DFT results

| Compound | Symmetry | System | Theory | Remark | Result | experimental value |
|---|---|---|---|---|---|---|
| clean TiN(100) versus amorphous SiO2 with a surface OH density of 4.1 per nm² | - | initial uptake of bis(ethylbenzene)molybdenum after the inhibitor butanethiol (100 Pa; a layer with a one-molecule gap in each cell wherever it stays), p_precursor = 10 Pa | transition-state theory on r²SCAN+rVV10 (no better than guessing on published processes) | this method missed its lab check on sticking probabilities; first steps on ideal surfaces, not a film's selectivity; one patch of a glass that a learned potential made; the limits are for a further step that takes 1 s or no time; the slab has a lower form; this approach missed its lab check on selectivity; uptake on SiO2 is rough; uptake on TiN(100) is rough | lower bound on log₁₀(r_TiN(100)/r_SiO2) at 150 °C -32.0; lower bound on log₁₀(r_TiN(100)/r_SiO2) at 250 °C -25.9; lower bound on log₁₀(r_TiN(100)/r_SiO2) at 350 °C -21.7; upper limit of log10 of the uptake rate on TiN(100) over that on SiO2 at 150 °C -30.6; upper limit of log10 of the uptake rate on TiN(100) over that on SiO2 at 250 °C -22.1; upper limit of log10 of the uptake rate on TiN(100) over that on SiO2 at 350 °C -16.3 | - |
| TaC (tantalum monocarbide) | Fm-3m | neutral vacant Ta site, element-rich limits at μ_i = μ_i(pure element) or where a vacancy formation energy reaches zero, other compounds neglected | PBEsol on r²SCAN geometries | not checked against measurements | formation energy under Ta-rich conditions 3.23 eV; formation energy under C-rich conditions 2.81 eV | - |
| gaseous NBr2⁻ | - | triplet, in loosely held pieces, anion of: nitrogen dibromide | ωB97X-D3(BJ) | - | minimum N-Br distance 1.770 Å; angle Br-N-Br 0 deg | - |
| a-SiO2 (normal density, bond-switching model) | - | one H2 molecule, transition state at a single cell's bottleneck: centre to nearest atom of the empty glass 2.39 Å, ring composition 7 Si and 7 O, shortest guest–glass separation H···O 2.39 Å | r²SCAN+rVV10 | the glass is a bond-switching model | maximum guest harmonic frequency in the frozen-host approximation 4460 1/cm; rigid-host harmonic frequency ω of guest mode 2 (in descending order of frequency) 580 1/cm; 3rd highest guest harmonic frequency in the frozen-host approximation 440 1/cm; harmonic vibrational frequency of the guest's 4th highest mode with the glass atoms frozen 250 1/cm; harmonic vibrational frequency of the guest's 5th highest mode with the glass atoms frozen 170 1/cm | - |
| the reaction Mo((CH3)3CN)* → Mo(CH3C(CH2)(CH3)N)* + H* on Si-terminated hexagonal MoSi2(10-11) | - | - | r²SCAN+rVV10//rev-vdW-DF2 | the same calculation in rev-vdW-DF2 missed its lab check | transition-state energy relative to the adsorbed reactant 1.75 eV | - |
| reaction Mo((CH3)3CN)2(N(CH3)2)(NH2)* → Mo((CH3)3CN)2(N(CH3)2)* + NH2* on Mo/N-terminated β-Mo2N(001) | - | - | harmonic transition-state theory on r²SCAN+rVV10//rev-vdW-DF2 | the same calculation in rev-vdW-DF2 missed its lab check on barriers; the program warned about an electronic state | log₁₀ of the forward rate constant k_f (s⁻¹) at 200 °C 2.0; log₁₀ of the forward rate constant k_f (s⁻¹) at 300 °C 4.0; log₁₀ of the forward rate constant k_f (s⁻¹) at 400 °C 5.4; log10(k_rev/s⁻¹) at 300 °C, per site at unit coverages 9.0 | - |
| free-standing HfO2 slab (parent phase: cubic Fm-3m, orientation: (110), cation layers: 3) | - | bare surfaces, constrained to its original symmetry | PBEsol on r²SCAN+rVV10 geometries | not checked against measurements | ΔE_bulk of the parent phase relative to the m-phase (P21/c) 203.4 meV per cation | - |
| an O dangling bond (backed by one Si) near the interface of SiO2 on the polar faces of 4H-SiC | - | 3.3 Å into the amorphous SiO2 from interface 1, the Si face, (0001), of 4H-SiC against SiO2, Fermi level at the VBM of 4H-SiC, against H2 molecules | HISS | one site in one model; not checked against measurements | defect formation energy from the H-passivated site, charge state 0 3.32 eV; defect formation energy from the H-passivated site, charge state -1 4.85 eV | - |
| Co2Si (dicobalt silicide) | Pnma | - | rev-vdW-DF2 | a lower electronic state may exist | volume 10.5 A^3/atom | volume 10.89 Å³/atom (diffraction) |
| gas-phase addition of SiH4 to MoOCl3 to form Mo(SiH3)(OH)Cl3 | - | - | transition-state theory with Eckart tunneling on r²SCAN-D4//ωB97X-D3(BJ) | not checked against measurements; may be far slower at low pressure | log10 of the bimolecular rate constant in cm³/(molecule·s) at 100 °C (high-pressure limit) -33.6; log10 of the bimolecular rate constant in cm³/(molecule·s) at 200 °C (high-pressure limit) -29.6; log10 of the bimolecular rate constant in cm³/(molecule·s) at 300 °C (high-pressure limit) -26.8; log10 of the bimolecular rate constant in cm³/(molecule·s) at 400 °C (high-pressure limit) -24.8 | - |
| 3C-carborundum | F-43m | interstitial Ag atom | DD-RSH-CAM | a lower state may be missing; a further charge may be stable; this method missed its lab check | maximum stable charge state 1 e; lowest stable charge state 0.00 e | - |
| layered hexagonal (held flat) ZnO with Mg on 25% of the cation sites, with the dopants filling adjacent basal planes in turn | - | stress-free, Zn36Mg12O48 cell | r²SCAN+rVV10 | - | mean Mg charge state from Bader partitioning, positive for electron loss 1.74 e; mean Zn charge state from Bader partitioning, positive for electron loss 1.31 e; mean O charge state from Bader partitioning, positive for electron loss -1.42 e | - |
| HF adsorbed on hydroxylated monoclinic ZrO2(-111), with 2.3 terminal OH, 2.3 bridging OH and 2.3 H2O per nm² | - | coverage 0.75 per nm², intact | rev-vdW-DF2//r²SCAN+rVV10 | not checked against measurements; at best metastable, as a reacted form is lower in r2SCAN+rVV10 | ΔE_ads (negative means binding) -0.78 eV | - |
| reaction SiFBrI2(g) + e⁻ → SiFBrI(g) + I⁻(g) | - | - | ωB97M-V//ωB97X-D3(BJ) | not checked against measurements | thermochemical reaction threshold ΔE(0 K) 0.10 eV | - |
| bare W(110) surface | - | ordered monolayer of the thiol C7H8S (R-SH → RS* + ½ H2, R = benzyl), Γ = 4.04 molecules nm⁻², 2/cell | r²SCAN+rVV10 on rev-vdW-DF2 geometries | not checked against measurements | monolayer formation energy per molecule from the uncoated substrate and the vapor (negative values favorable) -3.04 eV; work function of the bare surface 5.02 eV | - |
| AgAuZn2 | Fm-3m | - | RPBE | not checked against measurements | ballistic conductance per unit area across the (001) plane 0.852 ×10¹⁵ S/m²; ballistic conductance per unit area across the (110) plane 0.833 ×10¹⁵ S/m²; ballistic conductance per unit area across the (111) plane 0.864 ×10¹⁵ S/m²; direction-averaged specific Sharvin conductance 0.848 ×10¹⁵ S/m² | - |
| bare Cu(111) | - | trimethoxy(propyl)silane adsorbed, 1.48 nm² cell, gas at 10 Pa | transition-state theory on rev-vdW-DF2//r²SCAN+rVV10 | this method missed its lab check on desorption | log₁₀ of the equilibrium fractional surface coverage of the undissociated molecule at 250 °C, reactions excluded -6.6 | - |
| O vacancy near the amorphous HfO2/amorphous In2O3 interface | - | interface 2, depth 5.5 Å into a-HfO2, 4 hafnium neighbors | hybrid DFT (HSE06) | one site in one model; shallow levels aren't counted; a lower structure may be missing | q for E_VBM ≤ E_F ≤ E_CBM in a-In2O3 2 e | - |
| amorphous InGaZnO4 (cooled at 270 K/ps) | - | O atom (neighbours Zn at 1.92 Å (which has 4 O), Zn at 1.95 Å (4 O), Zn at 1.99 Å (4 O), Zn at 2.03 Å (4 O); 3.13 Å from the defect) at an O vacancy (charge +2; the missing O was bonded to 2 In and 2 Zn; nearest metals In at 2.2 Å, In at 2.4 Å, Zn at 2.7 Å, Zn at 2.9 Å and Zn at 3.1 Å), 1 eV broadening, energy scale calibrated to ZnO's measured peak | LAK with a full core hole on r²SCAN geometries | such values missed their lab check; a learned potential made the glass | O K-edge XANES onset energy at σ = 0.25 Mb 532.42 eV; O K-edge XAS centroid (528–548 eV) 538.49 eV; photon energy of the 1st of 2 absorption maxima at the oxygen K edge 534.7 eV; O K-edge XAS peak position (peak 2 of 2) 541.0 eV | - |
| InMe3 adsorbed on Si0.5Ge0.5(100)-(2×1), with one Cl on each dimer atom | - | not dissociated, surface concentration 0.82E14 cm-2 | RPBE-D3//r²SCAN+rVV10 | not checked against measurements; partly dissociated, with a bond stretched by over 18%; one random arrangement of the alloy; at best metastable, as a reacted form is lower in r2SCAN+rVV10; a bond of the surface opens | ΔE_ads (negative means binding) -0.22 eV | - |
| bare Mo(110) | - | ordered monolayer of the phosphonic acid C8H19O3P (R-PO(OH)2 → RPO3* + H2, R = octyl) | optB88-vdW on rev-vdW-DF2 geometries | this kind of calculation missed its lab check | packing density with the lowest energy per molecule among 3.58, 4.09 and 4.77 3.58 molecules/nm² | - |
| gas-phase reaction La(OEt)3 → La(OH)(OEt)2 + C2H4 | - | - | ωB97M-V//PBE0-D3(BJ) | not checked against measurements | reaction enthalpy change, ΔH_rxn (298 K) 56.8 kJ mol⁻¹; ΔG_rxn at 298 K and 1 bar 10 kJ mol⁻¹; ΔG_rxn at 500 K and 1 bar -24 kJ mol⁻¹; ΔG_rxn at 700 K and 1 bar -59 kJ mol⁻¹ | - |
| gas-phase dissociative ionization e⁻ + RhCp(CO)(PMe3) → RhCp(PMe3) + CO⁺ + 2 e⁻ | - | - | PBE0-D3(BJ)//ωB97X-D3(BJ) | not checked against measurements; a ground state's spin is unsure | thermochemical reaction threshold ΔE(0 K) 16.62 eV | - |
| OH⁻-induced splitting of the Si–N bond of the water-solvated silicon nitride cluster Si(NH2)2F-NHSiH3 | - | 3 extra explicit H2O, [etchant] = 1 M, associative pathway | DLPNO-CCSD(T)/CBS//B3LYP-D4 plus ωB97M-V/SMD solvation | this method missed its lab check; the change with temperature is unreliable; ωB97M-V's Si-N barriers are far below those from measured etch rates | log10 k (Eyring, per bond, k in s⁻¹, 80 °C, 1 M etchant) 2.8 | - |
| amorphous indium zinc oxide with an atomic In:Zn ratio of 1:2 | - | Zn atom (bonded to 4 O; 3.98 Å from the defect) at an O vacancy (charge 0; the missing O was bonded to 1 In and 3 Zn; nearest metals In at 1.9 Å, Zn at 2.0 Å, Zn at 2.5 Å, Zn at 2.6 Å and Zn at 3.3 Å) | DFT (r2SCAN) | not checked against measurements; a learned potential made the glass; the structure isn't a minimum in HSE06; includes a lasting rearrangement of the glass; with the core hole its sign may differ | Zn 1s binding energy shift in the initial-state approximation, relative to the Zn mean in the pristine film 0.01 eV; Zn 1s binding energy shift in the initial-state approximation, relative to the same atom without the defect 0.00 eV | - |
| amorphous Ga2O3 (a-Ga2O3) | - | Ga atom (neighbours O at 1.85, 1.89, 1.95 and 2.32 Å; nearest metal Ga at 2.89 Å; 2.04 Å from the defect) with the most spin in its sphere at an O vacancy holding one H (charge 0; as H on metal; the missing O was bonded to 3 Ga; nearest metals Ga at 1.6 Å, Ga at 2.0 Å, Ga at 2.1 Å, Ga at 3.3 Å and Ga at 3.4 Å) | DFT (r2SCAN) | not checked against measurements; a learned potential made the glass; this method's Ga and In couplings were 30 to 70% too small in two measured radicals; the isotropic part lacks core polarization; this form is never the stable one in HSE06 | Ga-69 isotropic HFCC 1823 MHz; ⁶⁹Ga hyperfine tensor principal component with the smallest absolute value 1766 MHz; principal value of A(⁶⁹Ga) with the second-largest magnitude 1770 MHz; ⁶⁹Ga hyperfine coupling A_zz (largest-magnitude principal value) 1932 MHz | - |
| wurtzite ZnO with 66.7% Mg on the cation sublattice | - | (0001) film, biaxial strain ε = +2%, one quasi-random cation arrangement in a Mg32Zn16O48 cell | DFT (LDA) | not checked against measurements | k_t^2 44.3 % | - |
| pristine (001) facet of C54-type TiSi2 | - | C atom (in C4H10Ga; bonded to 3 H and C; one of 2 alike) of reacted GaEt3 (split into C4H10Ga (on Si and Ti) and C2H5 (on Si and Ti)), 0.64 nm⁻² coverage | r²SCAN ΔSCF on r²SCAN+rVV10 geometries | its lab check passed, but had no case like this; the thin slab distorts; the surface is metastable, as it has a lower form; other products may be lower | BE(C 1s) relative to the Fermi edge with single-line experimental calibration 285.29 eV | - |
| Al(CH3)Cp adsorbed on Al/Rh-terminated RhAl(110) | - | - | rev-vdW-DF2 | - | shortest Al-Rh distance (adsorbate Al, surface Rh) 2.52 Å; shortest Al(adsorbate)–Al(surface) bond length 2.59 Å; shortest C-Rh distance (adsorbate C, surface Rh) 2.26 Å; shortest C-Al distance (adsorbate C, surface Al) 2.26 Å; maximum Al-C bond length within the adsorbate 2.29 Å; longest C–C bond in the adsorbed species 1.51 Å | - |
| BaPdSi3 | I4mm | crystal structure from r2SCAN | DFT (PBEsol) | - | v_F (Fermi-surface average) 7.54 ×10⁵ m/s | - |
| non-crystalline In–Ga–Zn oxide with [In]:[Ga]:[Zn] = 2:1:3 | - | In atom (bonded to 5 O; to 6 O without the defect; 2.44 Å from the defect) at an O vacancy holding one H (charge +1; as H on metal; the missing O was bonded to 2 In and 2 Zn; nearest metals In at 1.9 Å, Zn at 1.9 Å, In at 2.4 Å, Zn at 2.4 Å and Zn at 3.7 Å) | LAK on r²SCAN geometries | such values missed their lab check, which had only other elements; a learned potential made the glass | QCC C_Q for In-115 -134 MHz | - |
| amorphous In-Ga-Zn oxide (In:Ga:Zn = 2:1:2) | - | O atom (bonded to 2 In and 2 Zn; 2.95 Å from the defect) at an O vacancy (charge 0; the missing O was bonded to 2 Ga and 1 Zn; nearest metals Ga at 1.4 Å, Ga at 1.7 Å, Zn at 2.0 Å, Zn at 3.0 Å and In at 3.2 Å) | DFT (r2SCAN) | not checked against measurements; a learned potential made the glass; with the core hole its sign may differ | O 1s binding energy shift in the initial-state approximation, relative to the O mean in the pristine film 0.46 eV; O 1s binding energy shift in the initial-state approximation, relative to the same atom without the defect 0.11 eV | - |